{"formula": "VTaO4", "sg": "#119", "xc": "DFT-PBE", "remark": "doubtful: it includes the strain energy of another functional's geometry", "formation energy [eV/atom]": -2.64}
{"formula": "WMoIrCo2Cu3", "sg": "#6", "xc": "PET-OMat-S (machine-learned potential)", "formation energy [eV/atom]": 0.14}
{"formula": "K3RbNi2O4", "sg": "#38", "xc": "DFT-PBE", "formation energy [eV/atom]": -1.15}
{"formula": "SiC", "sg": "#156", "xc": "DFT-PBE", "formation energy [eV/atom]": -0.04, "experimental value": "SiC (β, cubic, F-43m): formation enthalpy = -65.3 kJ/mol (298 K)"}
{"formula": "1T-Nb2CS2", "case": "nanosheet, 1 layer", "xc": "PBE+rVV10L", "remark": "doubtful: it includes the strain energy of another functional's geometry", "formation energy [eV/atom]": -0.89}
{"formula": "SnSiO4", "sg": "P21212", "xc": "DFT-r2SCAN", "formation energy [eV/atom]": -2.23}
{"formula": "TaNbN2", "sg": "#174", "xc": "DFT-PBE", "formation energy [eV/atom]": -1.18}
{"formula": "In2AlN2P", "sg": "Cm", "xc": "MS2", "remark": "doubtful: it includes the strain energy of another functional's geometry", "formation energy [eV/atom]": -0.28}
{"formula": "CdMg3S2Se2", "sg": "#35", "xc": "DFT-r2SCAN", "remark": "doubtful: it includes the strain energy of another functional's geometry", "formation energy [eV/atom]": -1.37}
{"formula": "InAlN2", "sg": "#31", "xc": "DFT-PBE", "formation energy [eV/atom]": -0.58}
{"formula": "Sr3Cd2InAl6Sb3", "sg": "#157", "xc": "PET-OMAD-S (machine-learned potential)", "formation energy [eV/atom]": -0.17}
{"formula": "Ca2SnP2Cl2", "sg": "#6", "xc": "PET-OMat-S (machine-learned potential)", "formation energy [eV/atom]": -1.26}
{"formula": "ullmannite-type NiSbSe", "xc": "WC", "remark": "doubtful: it includes the strain energy of another functional's geometry", "formation energy [eV/atom]": -0.26}
{"formula": "rock-salt AlAs", "sg": "Fm-3m", "xc": "rVV10", "remark": "doubtful: it includes the strain energy of another functional's geometry", "formation energy [eV/atom]": -0.14, "experimental value": "AlAs (F-43m): formation enthalpy = -120 kJ/mol (298 K, thermochemical tables)"}
{"formula": "HgGeBr6", "case": "nanosheet", "xc": "DFT-r2SCAN", "remark": "doubtful: it includes the strain energy of another functional's geometry", "formation energy [eV/atom]": -0.62}
{"formula": "Sn4SeS3", "sg": "Pm-3m", "xc": "DFT-r2SCAN", "remark": "doubtful: it includes the strain energy of another functional's geometry", "formation energy [eV/atom]": -0.38}
{"formula": "CoNi", "sg": "R-3m", "xc": "DFT (LDA)", "remark": "doubtful: it includes the strain energy of another functional's geometry", "formation energy [eV/atom]": 0.02}
{"formula": "GeSi2N4", "sg": "#122", "xc": "PW91", "remark": "doubtful: it includes the strain energy of another functional's geometry", "formation energy [eV/atom]": -0.68}
{"formula": "NaAgSc2Te2Se2", "sg": "P4/mmm", "xc": "MS2", "remark": "doubtful: it includes the strain energy of another functional's geometry", "formation energy [eV/atom]": -1.05}
{"formula": "Ti4Si3Ge", "sg": "#10", "xc": "PET-OMat-S (machine-learned potential)", "formation energy [eV/atom]": -0.52}
{"formula": "In4AlP3Sb2", "sg": "#160", "xc": "DFT-PBE", "remark": "doubtful: it includes the strain energy of another functional's geometry", "formation energy [eV/atom]": -0.17}
{"formula": "La2OSe2", "sg": "Pnma", "xc": "DFT-PBEsol", "formation energy [eV/atom]": -2.60}
{"formula": "K2ReICl5", "sg": "#107", "xc": "AM05", "remark": "doubtful: it includes the strain energy of another functional's geometry", "formation energy [eV/atom]": -1.10}
{"formula": "SrMg2CO", "sg": "#156", "xc": "MACE-MPA-0+D3(BJ) (machine-learned potential)", "formation energy [eV/atom]": -0.88}